{"compound": "AsN", "space_group": "C2/m", "method": "PET-OMat-S+D3(BJ) (machine-learned potential)", "volume [Å³/atom]": 24.0}
{"compound": "tetragonal TaRu4Al3", "space_group": "#123", "method": "PET-OMat-S (machine-learned potential)", "energy of formation [eV/atom]": -0.70}
{"compound": "tetragonal Fr2PIBr4", "space_group": "#107", "method": "r2SCAN", "mean electron mass [m_e]": 0.87}
{"compound": "rhombohedral In5Al2P4As3", "space_group": "#160", "system": "+2.4% biaxial strain in the (0001) plane", "method": "PBEsol", "lowest optical phonon at the zone centre (negative if imaginary) [cm⁻¹]": 29.36}
{"compound": "monoclinic BiSAt", "space_group": "#11", "system": "+3% uniaxial strain along [100]", "method": "HSE06+D3(BJ)", "volume [Å³/atom]": 34.0}
{"compound": "rhombohedral sodium gallate", "space_group": "#166", "system": "+2% biaxial strain in the (0001) plane", "method": "r2SCAN", "lattice constant a [Å]": 3.037, "lattice constant c [Å]": 15.80, "density [g/cm³]": 4.923, "mean distance to the nearest neighbour [Å]": 2.121, "shortest distance from Na to its first shell of neighbours [Å]": 2.371, "longest distance from Na to its first shell of neighbours [Å]": 2.371, "experiment": "unstrained NaGaO2 (β-NaFeO2 type, Pna21): density 3.91 g/cm³"}
{"compound": "tetragonal Sc2Zr2BiSb", "space_group": "#107", "method": "r2SCAN", "energy of formation [eV/atom]": -0.72}
{"compound": "trigonal Ge3SeTe2", "space_group": "#156", "system": "+1.2% biaxial strain in the (0001) plane", "method": "r2SCAN", "lowest optical phonon at the zone centre (negative if imaginary) [cm⁻¹]": 47.36}
{"compound": "rhombohedral Ga2NP", "space_group": "#160", "system": "-1.5% biaxial strain in the (0001) plane", "method": "r2SCAN", "lowest optical phonon at the zone centre (negative if imaginary) [cm⁻¹]": 70.25}
{"compound": "tetragonal MoRh6Al", "space_group": "#123", "method": "r²SCAN+SOC", "density of states within about 0.2 eV of the Fermi level [states/eV per atom]": 0.592}
{"compound": "GaAl5P5As", "space_group": "Cm", "method": "r2SCAN", "hole mass (harmonic mean over directions) [m_e]": 0.363}
{"compound": "hexagonal Ni3Ge", "space_group": "#194", "method": "PBEsol+SOC", "density of states within about 0.2 eV of the Fermi level [states/eV per atom]": 0.665}
{"compound": "tetragonal CuAl2AsSe2", "space_group": "#119", "method": "GW (G₀W₀@r²SCAN)", "calculated band gap [eV]": 1.54}
{"compound": "trigonal CaScAg2Pb2", "space_group": "#164", "system": "on the lattice of CaScCu2Pb2", "method": "LDA", "density of states within about 0.2 eV of the Fermi level [states/eV per atom]": 0.486}
{"compound": "trigonal In4P2BiSb", "space_group": "#156", "method": "SOGGA", "lowest optical phonon at the zone centre (negative if imaginary) [cm⁻¹]": 16.05}
{"compound": "trigonal MgHg2Te3", "space_group": "#156", "method": "GAM", "lowest optical phonon at the zone centre (negative if imaginary) [cm⁻¹]": 19.64}
{"compound": "MgHg4STe4", "space_group": "Imm2", "system": "-2% uniaxial strain along [001]", "method": "r2SCAN", "longest distance from Hg to its first shell of neighbours [Å]": 2.842, "mean transverse strain [%]": 0.784}
{"compound": "hexagonal CaYPd4Ga2", "space_group": "#187", "method": "TM", "density of states within about 0.2 eV of the Fermi level [states/eV per atom]": 0.523}
{"compound": "trigonal SrGaP", "space_group": "#156", "method": "PET-OMat-S+D3(BJ) (machine-learned potential)", "energy of formation [eV/atom]": -0.73}
{"compound": "cubic Sc3SnO", "space_group": "#221", "method": "HSE06", "calculated band gap [eV]": 0.00}
{"compound": "orthorhombic arsenic(III) telluride", "space_group": "#62", "method": "PET-OMat-S+D3(BJ) (machine-learned potential)", "volume [Å³/atom]": 27.8, "experiment": "As2Te3 (C2/m): volume 28.25 Å³/atom (diffraction)"}
{"compound": "orthorhombic AlInAsBi", "space_group": "#25", "method": "PBEsol", "volume [Å³/atom]": 29.8}
{"compound": "CdZn4Se4Te", "space_group": "Imm2", "method": "r²SCAN+rVV10", "energy of formation [eV/atom]": -0.73}
{"compound": "CsCl-type ZrRu", "method": "PBEsol", "lattice constant a [Å]": 3.232, "density [g/cm³]": 9.454, "mean distance to the nearest neighbour [Å]": 2.799, "mean distance from Zr to its 8 nearest neighbours [Å]": 2.799, "experiment": "a = 3.253 Å (diffraction)"}